Computed values

Compound	Symmetry	Case	Functional	Remark	Atomic volume [Å³ per atom]	lab value
Bi₂FO₄Tl	C2/m	-	SevenNet-0 (machine-learned potential)	-	15.1	-
SiN2	Pa-3	-	PBEsol	-	7.3	-
Au₂CSc₂	R3̄m	-	PBEsol	-	16.6	-
HgAl2	Fm-3m	-	HSE12+SOC	-	20.0	-
InMg₄NbO₈	F4̄3m	-	r2SCAN	-	11.4	-
Ag₅Sc	P4/mmm	-	r2SCAN	-	18.1	-
ClHSSr	P6₃mc	-	r2SCAN+rVV10	-	25.3	-
Al2BNP2	Cm	-	vdW-DF2	-	14.7	-
1T-Se₂Sn	P3̄m1	-	LDA	-	24.5	volume = 25.64 Å³/atom (diffraction)
Al₄GaPt₂Si	P6̄m2	-	HSE06	-	15.9	-
TaPt	R-3m	-	r2SCAN	-	16.4	-
HfS₃SeSn	Cm	-	rVV10	doubtful: it relaxed to a cell whose proportions differ from the given one's by over 8%	24.1	-
Ca₂P	I4₁/amd	-	PBEsol	-	32.5	-
V2Nb2CN	P3m1	-	r2SCAN	-	12.3	-
AlGaO₃	Cm	-	SevenNet-0 (machine-learned potential)	-	13.6	-
Al₃AsInN₃	Pm	at 8 GPa	PET-OMAD-S (machine-learned potential)	-	13.3	-